Calculated properties

* ordered GaTe0.5Se0.5 [P3m1]: PBE0 calculated max. energy gap near EF 1.557 eV, calculated highest occupied to lowest unoccupied eigenvalue gap 1.557 eV; vs experimental value: GaTe0.5Se0.5 (alloy, monoclinic, C2/m): band gap 1.8 eV (nanostructure, photoluminescence)
* In4Ir2Y3 [P-6], neutral H interstitial (H_i), 27-atom cell, from the pure elements: HSE06 (remark: doubtful: it includes the strain energy of another functional's geometry) E_f -0.44 eV
* orthorhombic zinc silicon nitride [Pna2_1], Mn substituting for Zn (MnZn), 1 in 8: LDA total spin magnetic moment of the cell 5 Bohr magnetons, highest spin magnetic moment among all atomic sites 4.574 Bohr magnetons
* ordered Hf2.5Zr0.5Co [Cm]: r2SCAN+rVV10 electronic density of states near the Fermi level (within about 0.4 eV) 1.111 states/eV per atom, enthalpy of mixing ΔH_mix from the Cmcm end members Zr3Co and Hf3Co 2.764 meV atom⁻¹